compound & symmetry & system & method & remark & result & experimental value \\
\hline
C15 Al$_{2}$Sc & - & V$_\text{Sc}^{0}$ defect, 24-atom cell & DFT (PBEsol) & - & near-Fermi-level density of states (DOS, window half-width ≈ 0.4 eV) 0.501 states/eV per atom & - \\
In$_{2}$Ag$_{2}$MgSr & P$\bar{3}$m1 & - & r2SCAN meta-GGA & - & a-axis length 4.758 Å; c lattice constant 7.614 Å; mass density 6.200 g cm⁻³; average nearest-neighbor distance 2.936 Å; shortest interatomic distance 2.762 Å & - \\
AlZr$_{6}$As$_{2}$ & P$\bar{6}$2m & - & r2SCAN meta-GGA & - & formation enthalpy -0.8 eV/atom & - \\
Cu$_{2}$TeSe$_{3}$ (010) & Cc & 17.1 Å film & TM & - & E$_{vac}$ − E$_{VBM}$ 4.7 eV & - \\
GaSrSiH & P3m1 & - & r2SCAN meta-GGA & - & a-axis length 4.166 Å; c lattice constant 4.990 Å & a = 4.188, c = 5.003 Å (diffraction) \\
MnCuTe$_{2}$ & P$\bar{4}$m2 & Cu$_\text{i}^{0}$ defect, 32-atom cell, from the pure elements & rev-vdW-DF2 & doubtful: it includes the strain energy of another functional's geometry & formation enthalpy 0.0 eV & - \\
VTiO$_{4}$ (010) & P2$_{1}$/m & 9.2 Å film & r2SCAN meta-GGA & - & E$_{vac}$ − E$_{VBM}$ 5.3 eV & - \\
Mg2La3Ag & P4/mmm & Au substituting for Ag, 1 in 4 & v2-sregTM & - & near-Fermi-level density of states (DOS, window half-width ≈ 0.4 eV) 1.058 states/eV per atom & - \\